Computed values

crystal & symmetry & system & method & result & measured \\
\hline
NbTe4W & #187 & - & optB88-vdW & density of states within about 0.2 eV of the Fermi energy 0.549 states/eV per atom & - \\
W & Im-3m & - & AM05 & density of states within about 0.2 eV of the Fermi energy 0.449 states/eV per atom; average Fermi velocity 8.396 10⁵ m/s & - \\
BaN3Sn & #221 & at p = 1.5 GPa & PW91 & density of states within about 0.2 eV of the Fermi energy 1.181 states/eV per atom & - \\
molybdenum (Mo) & - & - & DFT-PBE & density of states within about 0.2 eV of the Fermi energy 0.638 states/eV per atom; average Fermi velocity 7.687 10⁵ m/s; Hill shear modulus 117.8 GPa; E_VRH 306.8 GPa; c11 455.4 GPa; c12 159.6 GPa & shear modulus = 117 GPa (297 K), Young's modulus = 330 GPa (bcc), C11 = 460 GPa (bcc), C12 = 158 GPa (single crystal, 300 K) \\